GW (G0W0 from HSE06) gives orthorhombic B3NP2 (Imm2) a calculated min. direct gap of 2.305 eV.
N12 predicts that Nb4AgPd (Cmmm) has a V/N of 16.9 Å^3/atom.
r²SCAN0 gives tetragonal MgZnC4N4S4 (I-4) a calculated electronic band gap of 6.30 eV.
rSCAN gives tetragonal SrZrO2Te (P4mm) a calculated electronic band gap of 1.39 eV.
DFT (LDA) gives monoclinic ZnN2F2 (C2/m) a lowest zone-center optical phonon frequency (negative if imaginary) of 74.64 cm^-1.
LDA (VWN) gives rhombohedral CaIrGaZn (R3m) a calculated electronic band gap of 0.00 eV.
DFT-r2SCAN predicts that A-lanthanum oxide has a V/N of 16.4 Å^3/atom. In experiments on La2O3 (Ia-3), the volume is 18.62 Å³/atom (diffraction).
r²SCAN+D3(BJ) gives rhombohedral Se4O9 (R-3) (biaxial ε_∥ = -2%, (0001) plane) (remark: without LO-TO splitting) an ω_max(Γ) of 811 cm^-1.